Computed values

Within HSE, Nb-site Ta (Ta(Nb)) (site 2 of 5) in monoclinic Nb5CrCN5 in Pm, no. 6 (1 in 10) (remark: not the ground state) is found to have a density of states within about 0.4 eV of the Fermi energy of 0.297 states/eV per atom, a spin polarisation of the electronic states near the Fermi level of 5.06 %, a total spin moment per cell of 6.081 μ_B and a max. atomic spin moment m_s of 2.864 μ_B.

Hf2TiNbN4 in R3m was studied in HSE, where its theoretical E_gap equals 0.0 eV.

Within HSE, Cl-site Se (Se(Cl)) (site 1 of 2) in rhombohedral CsK2InCl6 in R3, no. 146 (1 in 18) is found to have a theoretical width of the largest electronic gap close to E_F of 1.974 eV, a theoretical E_LUMO − E_HOMO of 1.770 eV, a total spin moment per cell of 1 μ_B and a max. atomic spin moment m_s of 0.662 μ_B.

Within vdW-DF3-opt1, tetragonal ScPt5Sb in P4/mmm, no. 123 is found to have an atomic volume of 17 Å³/atom.

Within SCAN, rhombohedral Ge2SeTe(11-20) surface in R3m, no. 160 (8.2 Å film) is found to have an E_surf of 0.3 J m⁻².

Within HSE12s, a sheet of Zr3NbS8 in R-3m (1 layer) is found to have a density of states within about 0.2 eV of the Fermi energy of 0.394 states/eV per atom.

tetragonal CaB2C2(100) surface in I4/mcm, no. 140 (8.0 Å film) was studied in HSE, where its E_surf equals 2.4 J m⁻².

orthorhombic ScInSe3 in Cmc2_1, no. 36 was studied in r2SCAN+D3(BJ), where its E_form equals -1.3 eV per atom.

Ga-site Sn (Sn(Ga)) in rhombohedral Hf2GaC in R3m, no. 160 (1 in 7) was studied in r2SCAN+SOC (remark: doubtful: it includes the strain energy of another functional's geometry), where its energy of substitution equals -0.1 eV.

A neutral Zn vacancy defect (Vac(Zn)) (next to 2 Mo and 8 Zn) in trigonal Mo2Zn9Al3 in P-3m1, no. 164 (42-atom cell) was studied in r2SCAN+rVV10, where its density of states within about 0.4 eV of the Fermi energy equals 0.209 states/eV per atom.

Within r²SCAN, tetragonal YTi2Co2(100) surface in I4/mmm, no. 139 (4.1 Å film) is found to have a density of states within about 0.2 eV of the Fermi energy of 0.831 states/eV per atom.

The (100) surface of Nb3N in Pnma (11.0 Å film) was studied in GGA-PBEsol, where its E_surf equals 2.6 J m⁻².

Within PET-OMat-S (machine-learned potential), trigonal BaMg2Sb2 in P-3m1, no. 164 is found to have an atomic volume of 33 Å³/atom. Experimentally, it has a volume of 31.92 Å³/atom (diffraction).

tetragonal TiPt(110) surface in P4/mmm, no. 123 (5.9 Å film) was studied in r2SCAN+SOC, where its WF equals 4.4 eV.

Within HSE12s, tetragonal Ga2Sn2Bi(100) surface in P4/mbm, no. 127 (8.6 Å film) is found to have a WF of 4.3 eV.

A neutral Zn vacancy (site 8 of 8) in Zn8S3Te5 in Pm (32-atom cell, from the pure elements) was studied in AM05 (remark: doubtful: it includes the strain energy of another functional's geometry), where its ΔE_f equals 2.0 eV.

Neutral H at an interstitial site (H(i)) in monoclinic Cd4HgTe5 in Cm, no. 8 (30-atom cell) was studied in HSE, where its theoretical width of the largest electronic gap close to E_F equals 1.054 eV and its theoretical E_LUMO − E_HOMO equals 0.000 eV. As measured, undoped Cd4HgTe5 (alloy, F-43m) has a band gap of 1.05 eV (300 K, optical transmission).

Within GGA-PBEsol, Ru-site Ag (Ag(Ru)) (next to 11 Cu and 1 Ru) in monoclinic Ru3Cu8 in C2/m, no. 12 (1 in 9) is found to have an energy of substitution of -0.4 eV.

monoclinic Tl4ZrTe4(110) surface in C2/m, no. 12 (16.2 Å film) was studied in r2SCAN+rVV10 (remark: doubtful: it includes the strain energy of another functional's geometry), where its E_surf equals 0.4 J m⁻².

monoclinic TiSnPtS6 in Cm, no. 8 was studied in rVV10, where its atomic volume equals 21 Å³/atom.

Within HLE17, orthorhombic Sc4ZnS2 in Cmcm, no. 63 is found to have a density of states within about 0.4 eV of the Fermi energy of 0.814 states/eV per atom.

Within MACE-MPA-0+D3(BJ) (machine-learned potential), AsSeCl in P3m1 is found to have an atomic volume of 26 Å³/atom.

tetragonal TaMo(100) surface in P4/nmm, no. 129 (9.6 Å film) was studied in DFT-LDA (remark: doubtful: it includes the strain energy of another functional's geometry), where its E_surf equals 3.9 J m⁻².

A neutral Sc vacancy defect (Vac(Sc)) (next to 1 In, 7 Pd and 6 Sc) in monoclinic Sc6Pd5In in C2/m, no. 12 (24-atom cell, from the pure elements) was studied in r2SCAN+SOC (remark: doubtful: it includes the strain energy of another functional's geometry), where its ΔE_f equals 1.6 eV.

O-site As (As(O)) in pyrite IrO2 (1 in 16) was studied in r²SCAN, where its lattice parameter a equals 4.974 angstrom, its ⟨d⟩ from the doped site to its 3 NNs equals 2.138 angstrom and its change in average atomic volume equals 5.571 %.

tetragonal Pb2CdSnTe4 in P4mm, no. 99 was studied in GGA-PBEsol (remark: without LO-TO splitting), where its highest Γ-point phonon frequency equals 118 cm-1.

trigonal Sr9Sn3O2 in P-3m1, no. 164 was studied in HSE, where its E_form equals -1.2 eV per atom.

Within PET-OMat-S (machine-learned potential), neutral antisite Cu on the Ga sublattice (Cu(Ga)) (4-fold site) in tetragonal La2Cu4Ga3Sn in P-4m2, no. 115 (30-atom cell, from the pure elements) is found to have a ΔE_f of 0.8 eV.

Within GGA-PBEsol, rhombohedral Pd2NiGe4(11-20) surface in R-3m, no. 166 (9.6 Å film) is found to have a WF of 4.7 eV.

Mg substituting for Sc (site 2 of 2) in YSc2GaN4 in Pm (1 in 8) was studied in GGA-PBEsol, where its energy of substitution equals 3.5 eV.

Within rVV10, monoclinic Na4La2TcReN8 in C2, no. 5 (remark: doubtful: it includes the strain energy of another functional's geometry) is found to have a ΔE_mix vs. I-4 Na2LaReN4 and I-4 Na2LaTcN4 of 0.027 meV/atom.

Ag-site Al (Al(Ag)) in phi-AgIn2 (1 in 8) was studied in HISS, where its density of states within about 0.4 eV of the Fermi energy equals 0.311 states/eV per atom.